Experimentally, unstrained ZrS3 (P21/m) has a band gap of 2.0 eV (roughly, at an unstated temperature). Within HSE06+D3(BJ), ZrS₃ (P2₁/m, monoclinic) (under uniaxial strain of +3% in the [010] direction) is found to have a computed E_g of 2.0 eV. Within B3PW91, LiMgTlF4 (I4mm) is found to have a computed E_g of 5.3 eV.